First-principles data

formula	space group	measured	functional	remark	result
LuRh$_{2}$As$_{2}$ (lutetium rhodium arsenide)	P4/nmm	-	MACE-MPA-0 (machine-learned potential)	doubtful: it relaxed to a cell whose proportions differ from the given one's by over 8%; without LO-TO splitting	highest phonon wavenumber at q = 0 (without LO–TO splitting) 264 1/cm
In$_{2}$GaAs$_{3}$ (indium gallium arsenide)	Imm2	-	PBE+D3(BJ)	-	mean atomic volume 26.8 Å³/atom
Ti3CrMo2N6	P-6	-	GGA-PBE	doubtful: it includes the strain energy of another functional's geometry	enthalpy of formation -0.89 eV per atom
orthorhombic SiSe$_{2}$	-	density 3.65 g/cm³, a = 5.76, b = 6.03, c = 9.76 Å (diffraction, on the paper's own axes)	PBE+D3(BJ)	-	mass per unit volume 3.806 g/cm³; ⟨d$_{NN}$⟩ 2.297 angstrom; unit cell dimension a 5.858 angstrom; lattice parameter b 9.490 angstrom; c-axis lattice parameter 5.839 angstrom; mean bond length between the Se site and its 2 nearest neighbours 2.297 angstrom